DFT results

K<sub>3</sub>NiSbO<sub>5</sub> in C2/m was studied in r²SCAN, where its formation energy equals -1.53 eV per atom.

Zr<sub>2</sub>Al<sub>4</sub>C<sub>5</sub> in R-3m was studied in GGA-PBE, where its formation energy equals -0.37 eV per atom.

Within r²SCAN, Sr2IrNbO6 in R32 is found to have a formation energy of -2.58 eV per atom.

Lu(OH)<sub>2</sub>Cl in P2<sub>1</sub>/m was studied in r2SCAN+D4, where its formation energy equals -2.30 eV per atom.

L11 CoPt in R-3m was studied in r²SCAN, where its formation energy equals -0.05 eV per atom. In the lab, CoPt (P4/mmm) shows a formation enthalpy of -25 kJ/mol, or -0.13 eV/atom (thermochemical compilation).

Within r²SCAN, SrAuAs in P6<sub>3</sub>/mmc is found to have a formation energy of -1.06 eV per atom.

Within r²SCAN, Mg4NiRh in I422 is found to have a formation energy of -0.26 eV per atom.

Within GGA-PBE, YOS in I4/mmm is found to have a formation energy of -2.58 eV per atom.

GdYI6 in R-3 was studied in r2SCAN+rVV10, where its formation energy equals -1.55 eV per atom.

NaBaPd in Cmcm (treated as non-magnetic) was studied in r2SCAN+rVV10, where its formation energy equals -0.34 eV per atom.

TiW<sub>2</sub>O<sub>6</sub> in P4<sub>2</sub>/mnm was studied in r²SCAN, where its formation energy equals -2.45 eV per atom.

Within r²SCAN, KCuCr<sub>2</sub>S<sub>4</sub> in C2 is found to have a formation energy of -0.99 eV per atom.

Within r²SCAN, CaBe<sub>2</sub>O<sub>3</sub> in Aea2 is found to have a formation energy of -2.98 eV per atom.

EuMg<sub>2</sub>Bi<sub>2</sub> in P-3m1 was studied in r2SCAN+rVV10, where its formation energy equals -0.72 eV per atom.

La<sub>3</sub>Y<sub>4</sub>Th<sub>4</sub> in I4/mmm was studied in r²SCAN, where its formation energy equals 0.04 eV per atom.

Within r2SCAN+U, MgCrP<sub>2</sub>O<sub>7</sub> in C2 is found to have a formation energy of -2.60 eV per atom.

Within r2SCAN+rVV10, Al(OH)3 in R-3c is found to have a formation energy of -1.84 eV per atom. As measured, Al2O3(H2O)3 (gibbsite, P21/c) has a formation enthalpy of -613.7 kcal/mol (298 K).

Within r²SCAN, CoMnS<sub>2</sub> in P6<sub>3</sub>mc is found to have a formation energy of -0.78 eV per atom.

FeTcO3 in Cc was studied in r2SCAN+U+rVV10, where its formation energy equals -1.61 eV per atom.

geikielite (MgTiO3) in R-3 was studied in GGA-PBE, where its formation energy equals -2.95 eV per atom. In experiments on it, the formation enthalpy is -1570 kJ/mol (298 K, Kubaschewski's thermochemical tables).

Within r2SCAN+U, LiNiIrO4 in Imma is found to have a formation energy of -1.32 eV per atom.

orthorhombic Pb3O4 in Pbam was studied in r2SCAN+rVV10, where its formation energy equals -1.20 eV per atom. Measurements on Pb3O4 (red lead, P42/mbc) find a formation enthalpy of -171.7 kcal/mol, or -1.064 eV/atom (298 K).

Within r²SCAN, MnNi<sub>6</sub>AlH in F-43m is found to have a formation energy of -0.28 eV per atom.

Within r²SCAN, NaNbSe<sub>2</sub> in P-6m2 is found to have a formation energy of -1.18 eV per atom.

Within HSE, Ba3Mg2Sb2Te2 in R-3m is found to have a formation energy of -1.42 eV per atom.

Within r²SCAN, RbHoO<sub>2</sub> in R-3m is found to have a formation energy of -2.99 eV per atom.

Within r²SCAN, EuIrSnGe in Cmc2<sub>1</sub> is found to have a formation energy of -0.64 eV per atom.

Within r2SCAN+U+rVV10, K3Mn2CrO6 in C2/m is found to have a formation energy of -1.99 eV per atom.

Rb<sub>2</sub>BaW<sub>2</sub>O<sub>8</sub> in R-3m was studied in r²SCAN, where its formation energy equals -2.60 eV per atom.

RbAuTe in Pmma was studied in GGA-PBE, where its formation energy equals -0.69 eV per atom.

ilmenite NaBiO3 in R-3 was studied in GGA-PBE, where its formation energy equals -1.15 eV per atom.

Na4EuSi2Te6 in C2/m was studied in GGA-PBE, where its formation energy equals -0.77 eV per atom.